Simulation summary

[r²SCAN] Ga3S4 (Fd-3m): bulk modulus B = 80 GPa
[r2SCAN+rVV10] Nd(OH)2F (P2_1/m): bulk modulus B = 73 GPa
[r2SCAN+U] Ti3O5 (Cc): bulk modulus B = 192 GPa
[r²SCAN] FeSi-type MnSi: bulk modulus B = 189 GPa; vs expt.: bulk modulus = 164 GPa
[GGA-PBEsol] ScMgRhSn (F-43m): bulk modulus B = 114 GPa
[r²SCAN] ordered Zr0.5Ti0.5N (I4_1/amd): bulk modulus B = 272 GPa
[LDA] PtSbSe (P2_13): bulk modulus B = 122 GPa
[GGA-PBEsol] ZrTcGe (P-62m): bulk modulus B = 198 GPa
[r2SCAN+rVV10] full-Heusler Fe2TiGe (Fm-3m): bulk modulus B = 238 GPa
[r2SCAN+D4] Zr2Mo (P-3m1): bulk modulus B = 127 GPa
[r²SCAN] Ni2AlSi3 (R3m): bulk modulus B = 165 GPa
[r²SCAN] Mg2OSe (Pmmn): bulk modulus B = 90 GPa